Simulation summary

Zr5SiN8 [#166]
functional: PET-MAD-S 1.6 (machine-learned potential)
volume: 12.7 Å³/atom

Al2SiO5 [#15]
functional: HSE06+D4
calculated band gap: 7.80 eV
expt.: Al2SiO5 (Pnma): band gap = 9.1 eV (single crystal, XPS valence edge plus core-level electron energy loss onset)

SnInZn3Ag3 [#6]
functional: LDA
density of states within about 0.2 eV of the Fermi level: 0.336 states/eV per atom

RbAgBr2 [P-3m1]
functional: PBEsol
formation energy: -1.07 eV/atom

ZnSr2H6 [#139]
functional: PET-MAD-S 1.6 (machine-learned potential)
lowest optical phonon at the zone centre (negative if imaginary): -326.3 cm⁻¹

PdK2C2 [#164], same cell size and shape as Rb2PdC2
functional: HSE06@PBE
calculated band gap: 2.20 eV
expt.: PdK2C2 (P-3m1): optical gap = 2.55 eV (at the absorption edge's inflection point, at an unstated temperature, by diffuse reflectance, on a powder)

SbVN2Cl2, ultrathin sheet, in-plane strain: -1.6%, biaxial
functional: PBE
density of states within about 0.2 eV of the Fermi level: 0.413 states/eV per atom

anti-litharge CuI
functional: PBE+D3(BJ)
remark: without LO-TO splitting
highest zone-center phonon: 155 cm-1
expt.: CuI (F-43m): highest zone-centre phonon = 126 cm⁻¹ (300 K, inelastic neutron scattering)

4H-SiC [#186], +2% [0001] uniaxial strain
functional: r2SCAN
remark: without LO-TO splitting
highest zone-center phonon: 897 cm-1
expt.: unstrained SiC (3C (zinc blende), F-43m): highest zone-centre phonon = 797.5 cm⁻¹ (292 K, FTIR reflectance)

ThB12 [#225]
functional: r2SCAN
lattice constant a: 7.598 Å
density: 5.477 g/cm³
mean distance to the nearest neighbour: 1.831 Å
expt.: a = 7.612 Å (fcc)

WPI [#187]
functional: PW91
density of states within about 0.2 eV of the Fermi level: 0.547 states/eV per atom

Hf2SSe2Te [#156], P = 2 GPa
functional: PBE+D3(BJ)
density of states within about 0.2 eV of the Fermi level: 0.215 states/eV per atom